AlGa3N4 (Amm2); PET-MAD-S 1.6+D3(BJ) (machine-learned potential); atomic volume: 11.0 Å^3/atom
ruthenia (P42/mnm); PET-OMat-S (machine-learned potential); atomic volume: 10.6 Å^3/atom; vs experimental value: volume 10.46 Å³/atom (diffraction)
TiNbC2 (R-3m); PET-MAD-S 1.6 (machine-learned potential); atomic volume: 10.7 Å^3/atom
MgAl (R-3m); PBE; atomic volume: 19.5 Å^3/atom
Hf3N2 (C2/m); PBE; atomic volume: 14.0 Å^3/atom
beta-quartz germanium(IV) oxide; r²SCAN; atomic volume: 16.4 Å^3/atom; vs experimental value: GeO2 (P42/mnm): volume 9.22 Å³/atom (diffraction)
ordered In0.75Ga0.25Te (I-42m); PET-MAD-S 1.6 (machine-learned potential); atomic volume: 32.0 Å^3/atom
alpha-germanium(II) selenide; rev-vdW-DF2; atomic volume: 23.4 Å^3/atom; vs experimental value: volume 22.91 Å³/atom (diffraction)
α-AgF2 (Pbca); PBE+D3(BJ); atomic volume: 14.4 Å^3/atom; vs experimental value: volume 13.59 Å³/atom (diffraction)
TiVGeSi3 (C222); PET-OMat-S (machine-learned potential); atomic volume: 14.0 Å^3/atom
Mg3Hg3SeS5 (Cm); AM05; atomic volume: 25.1 Å^3/atom
ordered SrHf0.25Zr0.75O3 (P4/m); MACE-MPA-0+D3(BJ) (machine-learned potential); atomic volume: 14.0 Å^3/atom
ordered HfSi0.5Ge0.5O4 (Cmmm); PBE; atomic volume: 10.9 Å^3/atom
trigermanium tetranitride (I-43d); PBEsol; atomic volume: 11.3 Å^3/atom
YZrCo6B4 (P6/mmm); MACE-MPA-0 (machine-learned potential); atomic volume: 10.5 Å^3/atom
Ge2BiSbTe4Se (Cm); SevenNet-0 (machine-learned potential); atomic volume: 32.6 Å^3/atom
MgZn2O3 (Cm); SevenNet-l3i5 (machine-learned potential); atomic volume: 12.4 Å^3/atom
Ta5NbW6 (Cm); PBE; atomic volume: 17.0 Å^3/atom
Mg5ZnCdSe7 (Imm2); r²SCAN; atomic volume: 20.6 Å^3/atom
Mg3Cu2Ag3 (C222); EAM (force field) (remark: doubtful: it relaxed to a cell whose proportions differ from the given one's by over 8%); atomic volume: 17.7 Å^3/atom
IrCuAl4 (I422); PET-MAD-S 1.6 (machine-learned potential); atomic volume: 15.1 Å^3/atom
ordered Cd0.75Zn0.25Te0.25S0.75 (R3m); r²SCAN; atomic volume: 25.9 Å^3/atom
γ-dinickel orthosilicate; LDA; atomic volume: 8.9 Å^3/atom; vs experimental value: volume 9.30 Å³/atom (293 K, diffraction)
indium(II) telluride (P-6m2); r2SCAN+D3(BJ); atomic volume: 36.0 Å^3/atom; vs experimental value: InTe (Fm-3m): volume 29.22 Å³/atom (diffraction)
InVO3 (R3c); PBEsol; atomic volume: 11.1 Å^3/atom
InSbSeTe2 (Imm2); PBEsol; atomic volume: 28.4 Å^3/atom
B2AsBi (P-4m2); PBE; atomic volume: 17.2 Å^3/atom
ordered Li2Se0.25S0.75 (Pm-3m); MACE-MPA-0 (machine-learned potential); atomic volume: 16.3 Å^3/atom
silicon(IV) oxide (Cc); Vashishta (force field); atomic volume: 14.4 Å^3/atom; vs experimental value: volume 14.65 Å³/atom (diffraction)
ordered Hf0.25Zr0.75O2 (I-42m); PBEsol; atomic volume: 11.0 Å^3/atom
ordered Pd2Ge0.5Si0.5 (P-6); r²SCAN; atomic volume: 14.6 Å^3/atom
nickel trialuminide (Pnma); PET-OMat-S (machine-learned potential); atomic volume: 14.7 Å^3/atom